First-principles data

- La₄HfTi₂O₁₂ in R-3: r2SCAN+rVV10 calculated bandgap energy 3.87 eV
- MgHfNi in P-62m: r2SCAN+rVV10 calculated bandgap energy 0.00 eV
- PbSn₅Se₆ in C2/m: HSE06 calculated bandgap energy 0.00 eV
- BaCaCdAsBi in Cmc2₁: LDA calculated bandgap energy 0.16 eV
- KCaSbI6 in P312: PBEsol calculated bandgap energy 2.48 eV
- (1 1 0) RhNbO₄ surface in I4₁md, 11.9 Å thick: HSE06 calculated bandgap energy 2.30 eV
- CuAuIn in Imma: r2SCAN calculated bandgap energy 0.00 eV
- Y₄PdAg₂Ga in R-3m: HISS calculated bandgap energy 0.00 eV
- Sc5GeTe5 in C2/m: SG4 calculated bandgap energy 0.00 eV
- YGa3 in Pm-3m, (111) surface, 14.6 Å film: r2SCAN calculated bandgap energy 0.00 eV
- Hg2SeS in P21/m: HSE06+D3(BJ) calculated bandgap energy 2.06 eV
- (1 1 0) La₂Ni surface in C2/m, 7.0 Å thick: HSE06 calculated bandgap energy 0.00 eV
- BaAl2Te4 in P4/nbm, (101) surface, 10.5 Å film: HISS (remark: doubtful: the cells may differ in a second way, such as a distortion that only some of them made, so their differences needn't come from the stated change) calculated bandgap energy 2.64 eV
- (1 0 0) Ir₈Co surface in I4/mmm, 8.0 Å thick: PBEsol+DMFT calculated bandgap energy 0.00 eV
- ordered ZnSnP₀.₅Sb₁.₅ in C2: PBEsol calculated bandgap energy 0.00 eV
- Ag₂CdGeSe₃Te in Cm: mBEEF calculated bandgap energy 0.23 eV
- (10-11) BaCu₄P₂ surface in R-3m, 3.4 Å thick: PBEsol calculated bandgap energy 0.00 eV
- (11-20) CrB₂ surface in R-3m, 5.8 Å thick: PBEsol+DMFT calculated bandgap energy 0.00 eV [expt.: bulk CrB2 (P6/mmm): band gap = 0 eV (a metal, no gap)]
- (1 0 0) Ti₂TaNi₂Al₅ surface in P4/mbm, 17.2 Å thick: HSE12s calculated bandgap energy 0.00 eV
- BNbO4 in F-43m: HISS+SOC calculated bandgap energy 7.01 eV
- (0 1 0) Cd₃SSeTe surface in Cc, 7.5 Å thick: LDA calculated bandgap energy 1.32 eV
- SrIrIn₂, thin (001)-oriented layer, approximately 8 Å thick, with Al on the outermost In sites: HSEsol calculated bandgap energy 0.00 eV
- YTaO₄ in I4₁md: sX-LDA calculated bandgap energy 4.51 eV [expt.: YTaO4 (phase not stated): optical gap = 5.0 eV (luminescence excitation spectrum)]
- (0 0 1) Zr₈Bi surface in I4/mmm, 6.3 Å thick: PBEsol calculated bandgap energy 0.00 eV
- In2Ga6AsPSb6 in Imm2: HSE06 calculated bandgap energy 0.58 eV
- (0 1 0) MoPt₂SiGe₂ surface in Pmc2₁, 9.3 Å thick: PBEsol calculated bandgap energy 0.00 eV
- Y₅SiSe₄ in I4/m: r2SCAN+SOC calculated bandgap energy 0.00 eV
- (1 0 0) VGe₂ surface in I4/mmm, 6.5 Å thick: HSE06 calculated bandgap energy 0.00 eV
- KAsSeO6 in P312, (11-20) surface, 7.3 Å film: HSE06 calculated bandgap energy 4.22 eV
- (0 1 0) BiIn₃Se₆ surface in P2₁/m, 8.3 Å thick: HSE06 calculated bandgap energy 2.43 eV
- (0 0 1) Ta₂Pt₄Ni₃ surface in C2/m, 22.6 Å thick: HISS calculated bandgap energy 0.00 eV
- InS in R-3m: PBEsol+D3(BJ) calculated bandgap energy 0.76 eV [expt.: InS (orthorhombic, Pnnm): band gap = 1.9 eV]